DFT results

formula  space group  theory  volume per atom [A^3/atom]  observed
Ni₂Sc₆Si  Immm, No. 71  DFT (r2SCAN)  19.3  -
Heusler InPd₂Sc  -  DFT (PBEsol)  17.0  -
In₅Te  Cm, No. 8  r2SCAN+rVV10  28.2  -
Al₂Mg₃Se₆  R3, No. 146  hybrid DFT (HSE06)  26.6  -
Y₄N₃  R3̄m, No. 166  vdW-DF-cx  17.0  -
manganotapiolite (Ta₂MnO₆)  -  DFT (r2SCAN)  11.8  Ta2MnO6 (Pbcn): volume = 11.71 Å³/atom (diffraction)
Sb4Te3  R-3m  r2SCAN+rVV10  32.2  volume = 31.50 Å³/atom (293 K, diffraction)
Al₂Zn₁₅Sc₂  R3̄m, No. 166  DFT (r2SCAN)  15.1  -